Computed values

* PbHfN2 (P4/nmm): DFT (r2SCAN) density 10.69 g/cc, average nearest-neighbor distance ⟨dNN⟩ 2.119 angstrom, lattice parameter a 4.020 angstrom, unit-cell parameter c 7.952 angstrom, ⟨d⟩ from the Hf site to its 5 NNs 2.126 angstrom
* ordered Mg0.25Cd0.5Hg0.25S (Amm2, no. 38): DFT (PBE) density 4.702 g/cc, average nearest-neighbor distance ⟨dNN⟩ 2.524 angstrom, lattice parameter a 4.172 angstrom, b lattice parameter 8.315 angstrom, unit-cell parameter c 11.77 angstrom, ⟨d⟩ from the S site to its 4 NNs 2.551 angstrom
* TiNiSi (F-43m): DFT (PBEsol) density 5.327 g/cc, average nearest-neighbor distance ⟨dNN⟩ 2.389 angstrom, lattice parameter a 5.517 angstrom, ⟨d⟩ from the Ti site to its 4 NNs 2.389 angstrom
* rhombohedral Ba2BiTaO6: DFT (PBE) density 7.771 g/cc, average nearest-neighbor distance ⟨dNN⟩ 2.198 angstrom, lattice parameter a 6.154 angstrom, unit-cell parameter c 14.87 angstrom, smallest separation between any bismuth atom and another atom 2.367 angstrom
* NbAg (Cmmm, no. 65): DFT (PBEsol) density 9.910 g/cc, average nearest-neighbor distance ⟨dNN⟩ 2.735 angstrom, unit-cell parameter c 4.509 angstrom, ⟨d⟩ from the Nb site to its 12 NNs 2.892 angstrom
* BaCaSn2O6 (Amm2): DFT (r2SCAN) density 6.238 g/cc, average nearest-neighbor distance ⟨dNN⟩ 2.149 angstrom, lattice parameter a 8.138 angstrom, b lattice parameter 5.756 angstrom, unit-cell parameter c 5.806 angstrom, ⟨d⟩ from the Sn site to its 6 NNs 2.043 angstrom
* GaBiO4 (P3_121, no. 152): DFT (PBE) density 5.626 g/cc, average nearest-neighbor distance ⟨dNN⟩ 1.892 angstrom, lattice parameter a 5.289 angstrom, unit-cell parameter c 12.53 angstrom, ⟨d⟩ from the Bi site to its 4 NNs 2.030 angstrom
* ZrTaSe2Te2 (Cm): PBE+D3(BJ) density 7.717 g/cc, average nearest-neighbor distance ⟨dNN⟩ 2.693 angstrom, lattice parameter a 26.29 angstrom, b lattice parameter 3.592 angstrom, unit-cell parameter c 6.437 angstrom, β (conventional cell) 104.0 degrees
* Mo3Ir (Pm-3n, no. 223), +1.5% equibiaxial strain in (110): DFT (r2SCAN) density 12.76 g/cc, average nearest-neighbor distance ⟨dNN⟩ 2.562 angstrom, distance from iridium to the closest atom in its first coordination shell 2.759 angstrom, largest Ir–ligand distance in the first coordination shell 2.813 angstrom, out-of-plane strain normal to (110) -1.422 %
* Pb2SnZrO6 (Fm-3m, no. 225): DFT (r2SCAN) density 8.579 g/cc, average nearest-neighbor distance ⟨dNN⟩ 2.218 angstrom, lattice parameter a 8.231 angstrom, ⟨d⟩ from the Sn site to its 6 NNs 2.041 angstrom
* ordered In0.75Ga0.25P0.75As0.25 (Imm2, no. 44), ordered Imm2 structure with 42% unlike-atom pairs: DFT (PBE) density 4.691 g/cc, average nearest-neighbor distance ⟨dNN⟩ 2.503 angstrom, lattice parameter a 8.339 angstrom, b lattice parameter 8.355 angstrom, unit-cell parameter c 11.83 angstrom
* ScGe2SbS5 (P3m1): rev-vdW-DF2 density 4.080 g/cc, average nearest-neighbor distance ⟨dNN⟩ 2.629 angstrom, lattice parameter a 3.808 angstrom, unit-cell parameter c 15.30 angstrom, first-shell ⟨d⟩ at the S site 2.705 angstrom
* Na2LiGa3S3Se3 (P31m, no. 157), ordered P31m structure with 33% unlike-atom pairs: DFT (PBE) density 4.122 g/cc, average nearest-neighbor distance ⟨dNN⟩ 2.621 angstrom, lattice parameter a 6.433 angstrom, unit-cell parameter c 13.38 angstrom
* BaAl2HfO6 (Imm2, no. 44): DFT (PBE) density 6.867 g/cc, average nearest-neighbor distance ⟨dNN⟩ 2.002 angstrom, lattice parameter a 5.537 angstrom, b lattice parameter 7.596 angstrom, unit-cell parameter c 5.356 angstrom, ⟨d⟩ from the Ba site to its 5 NNs 2.597 angstrom
* BeCo2Si (Fm-3m, no. 225): DFT (PBEsol) density 6.886 g/cc, average nearest-neighbor distance ⟨dNN⟩ 2.298 angstrom, lattice parameter a 5.307 angstrom, ⟨d⟩ from the Be site to its 8 NNs 2.298 angstrom
* PdNiIn2 (P21/m): DFT (PBE) density 9.309 g/cc, average nearest-neighbor distance ⟨dNN⟩ 2.680 angstrom, lattice parameter a 5.434 angstrom, b lattice parameter 4.394 angstrom, unit-cell parameter c 5.908 angstrom, β (conventional cell) 93.10 degrees
* Hf2Zr3Se10 (I4/mmm): DFT (PBE) density 6.617 g/cc, average nearest-neighbor distance ⟨dNN⟩ 2.845 angstrom, lattice parameter a 4.655 angstrom, unit-cell parameter c 32.90 angstrom, ⟨d⟩ from the Se site to its 4 NNs 2.850 angstrom
* Sn2BiTaO6 (Amm2): DFT (r2SCAN) density 7.314 g/cc, average nearest-neighbor distance ⟨dNN⟩ 2.032 angstrom, lattice parameter a 7.955 angstrom, b lattice parameter 6.585 angstrom, unit-cell parameter c 6.271 angstrom, ⟨d⟩ from the Sn site to its 3 NNs 2.191 angstrom
* SrGa2S4 (Cccm): DFT (PBEsol) density 3.633 g/cc, average nearest-neighbor distance ⟨dNN⟩ 2.405 angstrom, lattice parameter a 6.019 angstrom, b lattice parameter 10.35 angstrom, unit-cell parameter c 10.43 angstrom, ⟨d⟩ from the Sr site to its 8 NNs 3.091 angstrom
* Heusler Ni2FeSi (Fm-3m): DFT (PBE) density 7.412 g/cc, average nearest-neighbor distance ⟨dNN⟩ 2.447 angstrom, lattice parameter a 5.651 angstrom, ⟨d⟩ from the Ni site to its 8 NNs 2.447 angstrom; vs experimental value: a = 5.563 Å (X-ray diffraction)
* Sr2ScTaO6 (P4/mmm, no. 123): DFT (PBEsol) density 6.256 g/cc, average nearest-neighbor distance ⟨dNN⟩ 2.128 angstrom, lattice parameter a 4.027 angstrom, unit-cell parameter c 8.135 angstrom, ⟨d⟩ from the Ta site to its 6 NNs 1.991 angstrom
* CsCl-type cobalt monosilicide: DFT (PBE) density 6.695 g/cc, average nearest-neighbor distance ⟨dNN⟩ 2.411 angstrom, lattice parameter a 2.784 angstrom, smallest separation between any cobalt atom and another atom 2.411 angstrom; vs experimental value: CoSi (FeSi type, P213): density 6.506 g/cm³
* MgNb2O5 (Cmcm, no. 63): DFT (PBEsol) density 4.900 g/cc, average nearest-neighbor distance ⟨dNN⟩ 1.959 angstrom, lattice parameter a 3.710 angstrom, b lattice parameter 10.84 angstrom, unit-cell parameter c 9.777 angstrom, ⟨d⟩ from the Nb site to its 6 NNs 2.112 angstrom
* willemite-II silicon nitride, -1.5% axial strain in the [001] direction: DFT (PBE) density 3.429 g/cc, average nearest-neighbor distance ⟨dNN⟩ 1.752 angstrom, distance from silicon to the closest atom in its first coordination shell 1.752 angstrom, largest Si–ligand distance in the first coordination shell 1.755 angstrom, mean strain normal to the load axis 0.508 %; vs experimental value: unstrained Si3N4 (hexagonal): density 3180 kg/m³, or 3.18 g/cm³
* GdCo2 (F-43m, no. 216): DFT (PBEsol) density 10.56 g/cc, average nearest-neighbor distance ⟨dNN⟩ 2.623 angstrom, lattice parameter a 7.021 angstrom, ⟨d⟩ from the Co site to its 6 NNs 2.482 angstrom; vs experimental value: GdCo2 (Fd-3m): density 9.6 g/cm³
* BaAl4 (I4/mmm): DFT (PBE) density 3.444 g/cc, average nearest-neighbor distance ⟨dNN⟩ 2.867 angstrom, lattice parameter a 4.573 angstrom, unit-cell parameter c 11.31 angstrom, ⟨d⟩ from the Ba site to its 16 NNs 3.569 angstrom; vs experimental value: density 3.54 g/cm³ (X-ray density), a = 4.566, c = 11.278 Å (body-centred tetragonal BaAl4 type)
* B4AsPN2 (P-42m, no. 111): DFT (PBEsol) density 4.076 g/cc, average nearest-neighbor distance ⟨dNN⟩ 1.750 angstrom, lattice parameter a 4.143 angstrom, unit-cell parameter c 4.205 angstrom, ⟨d⟩ from the B site to its 4 NNs 1.811 angstrom
* Mg3Pb (P6_3/mmc, no. 194): DFT (PBEsol) density 4.998 g/cc, average nearest-neighbor distance ⟨dNN⟩ 3.156 angstrom, lattice parameter a 6.375 angstrom, unit-cell parameter c 5.289 angstrom, ⟨d⟩ from the Pb site to its 9 NNs 3.204 angstrom
* HgSiAsBi (R3m): DFT (PBE) density 7.070 g/cc, average nearest-neighbor distance ⟨dNN⟩ 2.616 angstrom, lattice parameter a 4.235 angstrom, unit-cell parameter c 23.25 angstrom, ⟨d⟩ from the Si site to its 4 NNs 2.591 angstrom
* Ba2ZrPbO6 (P4/mmm, no. 123): DFT (PBE) density 7.047 g/cc, average nearest-neighbor distance ⟨dNN⟩ 2.301 angstrom, lattice parameter a 4.294 angstrom, unit-cell parameter c 8.550 angstrom, ⟨d⟩ from the Pb site to its 5 NNs 2.157 angstrom
* CaSi6N8 (Imm2, no. 44): DFT (PBEsol) density 3.021 g/cc, average nearest-neighbor distance ⟨dNN⟩ 1.763 angstrom, lattice parameter a 7.918 angstrom, b lattice parameter 9.248 angstrom, unit-cell parameter c 4.814 angstrom, ⟨d⟩ from the Ca site to its 2 NNs 2.367 angstrom
* HfSiC2 (P3m1, no. 156): DFT (PBEsol) density 7.343 g/cc, average nearest-neighbor distance ⟨dNN⟩ 1.985 angstrom, lattice parameter a 3.304 angstrom, unit-cell parameter c 16.55 angstrom, ⟨d⟩ from the Hf site to its 4 NNs 2.119 angstrom